Simulation summary

| formula | symmetry | case | theory | remark | calculated VBM–CBM gap [eV] | experiment |
|---|---|---|---|---|---|---|
| monoclinic NiP₂ | - | with r2SCAN cell and atomic positions | r2SCAN0 | - | 1.85 | band gap = 0.5 eV (monoclinic, polycrystal, thermal gap, extrapolated to 0 K, resistivity versus temperature) |
| RbAuCl4 | C2/c | on the r2SCAN+rVV10 structure | r2SCAN0 | - | 4.07 | optical gap = 2.37 eV (layered ABX4 type, monoclinic, powder absorption spectroscopy) |
| Zn₂SiO₄ | R3̄, no. 148 | - | RPBE | - | 2.77 | band gap = 5.4 eV (willemite) |
| Ba3V4O13 | C2/c | - | r2SCAN0 | - | 5.79 | - |
| MgAl2O4 spinel | Fd-3m | - | B3LYP | - | 7.54 | - |
| scheelite-type CaWO₄ | - | - | r2SCAN0 | - | 6.95 | - |
| HoNiSb | F4̄3m, no. 216 | - | r2SCAN0 | 4f levels left out | 1.11 | band gap = 0.15 eV (thermal activation gap) |
| thiospinel MnCr₂S₄ | - | - | vdW-DF3-opt2 | - | 0.14 | - |